Simulation summary

compound  symmetry  case  expt.  theory  remark  result
CdSnS2  C2/m  -1.2% biaxial strain in the (001) plane  -  CHGNet 0.3.0 (machine-learned potential)  -  strain energy 1.266 meV/atom; average in-plane stress (σxx + σyy)/2 (tensile > 0) -0.394 GPa
Ca₃Sb₂S₄Te₂  R3̄m  +0.75% (0001) biaxial strain  -  HSE06+D3(BJ)  -  theoretical minimum direct band gap 1.313 eV; strain energy 0.921 meV/atom; average in-plane stress (σxx + σyy)/2 (tensile > 0) 0.783 GPa
NaRhTe2  R-3m  -  -  r2SCAN  -  min. optical phonon freq. at Γ (imag. as negative) 96.54 cm^-1
FeAuNi intermetallic  I4mm  -  -  MN15-L  -  electronic DOS in a window of about ±0.2 eV centered on the Fermi energy 0.787 states/eV per atom; average vF 3.574 10⁵ m/s; spin polarisation of the electronic states near the Fermi level -67.63 %; maximum atom-resolved spin moment 3.241 Bohr magnetons
YLu₅WO₁₂ (yttrium lutetium tungsten oxide)  P1  -  -  PBEsol  without LO-TO splitting  highest Γ-point phonon frequency 789 cm^-1
Nb₄CuSn intermetallic  I422  lattice parameters set to Nb₄CuGa values  -  r2SCAN  without LO-TO splitting  highest Γ-point phonon frequency 331 cm^-1
SrSnSe₂ (strontium tin selenide)  R3̄m  -  -  r2SCAN  -  formation energy from the elements -1.3 eV atom⁻¹
LiTaPtHg intermetallic  F4̄3m  -  -  PBEsol  without LO-TO splitting  highest Γ-point phonon frequency 390 cm^-1
ZnGaSn intermetallic  Fmmm  -  -  PBEsol  -  electronic DOS in a window of about ±0.2 eV centered on the Fermi energy 0.380 states/eV per atom; direction-averaged ωp 9.229 eV; ρ × λ (directional average) 7.759 10⁻¹⁶ Ω m²
Au₂InGaTe₄ (gold indium gallium telluride)  P1  -  -  optB88-vdW  doubtful: it includes the strain energy of another functional's geometry  mixing enthalpy with respect to P1 AuGaTe₂ and P1 AuInTe₂ -14.68 meV/atom
Be2ZnCdS4  Pc  on the lattice of Be2ZnCdSe4  -  r2SCAN  without LO-TO splitting  highest Γ-point phonon frequency 465 cm^-1
Al₂La₂O₂Se₃S  Pmc2₁  -  -  PBEsol  -  formation energy from the elements -2.2 eV atom⁻¹
Ti₂Ta₂GeSi  P4mm  -  -  HISS+SOC  -  theoretical energy gap 0.0 eV
BaMgOPo  P63mc  +1% biaxial strain in the (0001) plane  -  PBEsol  -  min. optical phonon freq. at Γ (imag. as negative) 38.81 cm^-1
SrHfAu2Ga2  P-6m2  -  -  PBEsol  -  resistivity–mean free path product in the basal plane 22.99 10⁻¹⁶ Ω m²; (ρλ)_c 25.49 10⁻¹⁶ Ω m²; ν (Hill average) 0.275; speed of sound (longitudinal, polycrystalline) 3.709 km s⁻¹; speed of sound (shear waves, polycrystal) 2.067 km s⁻¹; elastic Debye temperature θD 248.6 K
CdI2-type TiTe₂  -  -  volume 26.76 Å³/atom (diffraction)  rVV10  -  atomic volume 28 A^3/atom
Ta₂Zr intermetallic  C2/m  -  -  HSE06  -  theoretical energy gap 0.0 eV
Sn₄PbSe₅ (tin lead selenide)  I4/m  -  -  PBEsol  without LO-TO splitting  highest Γ-point phonon frequency 130 cm^-1
InGa₃N₄ (indium gallium nitride)  P4̄m2  [100] axis strained uniaxially by +1.5%  -  GFN1-xTB (tight binding)  -  strain energy 1.219 meV/atom; uniaxial stress (tension positive) 1.850 GPa
TiMoGe  P4/nmm  -  -  r2SCAN  -  formation energy from the elements -0.2 eV atom⁻¹
SrMoS₄ (strontium molybdenum sulfide)  I4₁/a  -  -  r2SCAN  -  direction-averaged hole mass mh (harmonic mean) 1.342 m_e
Hf₂PbC (hafnium lead carbide)  P6₃/mmc  -  -  r2SCAN  -  theoretical energy gap 0.0 eV
MgGeP₂O₈  C2/m  [001] axis strained uniaxially by -1%  -  LDA  -  strain energy 0.406 meV/atom; uniaxial stress (tension positive) -1.291 GPa
YCuSe₂ (yttrium copper selenide)  Pnma  -  -  r2SCAN  without LO-TO splitting  highest Γ-point phonon frequency 251 cm^-1
Mg₃Pd₂CuGa₃ intermetallic  P6̄2m  -  -  LAK  -  electronic DOS in a window of about ±0.2 eV centered on the Fermi energy 0.329 states/eV per atom
Sr₂Zn intermetallic  I4/mcm  -  -  r2SCAN  -  atomic volume 39 A^3/atom
HfTi₃N₄ (hafnium titanium nitride)  Pmm2  -  -  MS0  -  electronic DOS in a window of about ±0.2 eV centered on the Fermi energy 0.330 states/eV per atom
BeCdO₂ (beryllium cadmium oxide)  P4̄m2  -  -  r2SCAN  -  atomic volume 11 A^3/atom
yavapaiite-type HfBaP₂O₈  -  -  -  r2SCAN  -  formation energy from the elements -3.1 eV atom⁻¹
BaLaAg₂Sb₂ (barium lanthanum silver antimonide)  P3̄m1  lattice parameters set to BaLaPd₂Sb₂ values  -  PBEsol  -  ab-plane electron-phonon resistivity at 300 K 65.56 μΩ·cm; phonon-limited resistivity along the c axis at 300 K 919.4 μΩ·cm; λep 0.427; electron mean free path λ (300 K) 3.411 nm
ZnZrF6  R-3  -  -  PBEsol  -  formation energy from the elements -3.2 eV atom⁻¹
AlGa₆P₅As₂  R3m  -  -  PET-OMat-S (machine-learned potential)  -  formation energy from the elements -0.4 eV atom⁻¹